First-principles data

1. SrBiO3 (P21/c): r2SCAN density ρ 7.39 g/cm3, formation energy with respect to competing phases -3 meV per atom, cohesive energy (E_coh) 4.52 eV/atom
2. cubic Sn2TaF9 (P213): HSE06 calculated energy gap 4.6 eV
3. Ba2AgReO6 (Fm-3m): r2SCAN V/N 15 Å³ per atom
4. rhombohedral In29Ir3O48 (R-3): HSE06 net magnetization 0.0 μB per atom
5. tetragonal Sc7N9 (P4/mmm): r2SCAN density ρ 3.76 g/cm3, cohesive energy (E_coh) 6.28 eV/atom
6. orthorhombic Mg2Sc2O5 (Cmcm), H interstitial defect: the study of a defect (r2SCAN, against HSE06's band edges) defect formation energy at mid-gap under the most favorable growth conditions 0.77 eV
7. hexagonal LiSrAs (P-6m2): r2SCAN+rVV10 calculated direct gap E_g^dir 1.31 eV
8. tetragonal MgNi2As2 (I4/mmm): r2SCAN+rVV10 formation energy from the elements -0.3 eV/atom
9. Ag2ZnSiSe4 (I-4): r2SCAN V/N 24 Å³ per atom
10. hexagonal Ti3GeN2 (P63/mmc): r2SCAN rigidity modulus 125 GPa, Young modulus 312 GPa
11. MgMoB4 (Cmcm): r2SCAN net magnetization 0.0 μB per atom
12. trigonal Ca2Sc2O5 (P-3m1): r2SCAN+rVV10 density ρ 3.71 g/cm3, formation energy with respect to competing phases 141 meV per atom, cohesive energy (E_coh) 6.52 eV/atom
13. orthorhombic Ho2ReB6 (Pbam): r2SCAN (remark: 4f moments left out) net magnetization 0.0 μB per atom
14. orthorhombic Ti7Al3B20 (Pmmm): r2SCAN E_surf for the lowest-energy termination of the most easily formed face 2.41 J m⁻², exposed Al fraction on the most stable surface (top view) 31 %
15. skippenite (Bi2TeSe2) (R-3m): HSE06 calculated direct gap E_g^dir 1.19 eV, calculated energy gap including spin-orbit interaction 0.18 eV [experiment: Bi2TeSe2 (alloy, R-3m): band gap 0.25 eV (ARPES at 10-80 K)]
16. Ca4Ga6O13 (I-43m): HSE06 calculated energy gap 4.8 eV
17. Rb31Ga(BF4)2Br24Cl6 (Cmm2): r2SCAN+rVV10 net magnetization 0.0 μB per atom
18. rhombohedral Li4Ho3ScTe8 (R-3m): r2SCAN+rVV10 density ρ 6.00 g/cm3, formation energy with respect to competing phases 8 meV per atom
19. tetragonal ordered Ge0.5Si0.5O2 (I-4): r2SCAN density ρ 2.98 g/cm3, formation energy with respect to competing phases 50 meV per atom, cohesive energy (E_coh) 5.69 eV/atom
20. monoclinic CoAlGeO5 (Cc), spin-restricted: r2SCAN V/N 9 Å³ per atom
21. GaTaF6 (P1): r2SCAN B_0 11 GPa
22. (0001)-oriented trigonal Zn2GeTe4 surface (P-3m1): r2SCAN+rVV10 E_vac − E_F 6.0 eV
23. (101)-oriented orthorhombic BeGaB3O7 surface (Pnna): r2SCAN surface energy 1.2 J m⁻²
24. tetragonal Ca3V2H4Si2O8 (I-42d): r2SCAN density ρ 3.14 g/cm3, formation energy with respect to competing phases 67 meV per atom, cohesive energy (E_coh) 5.31 eV/atom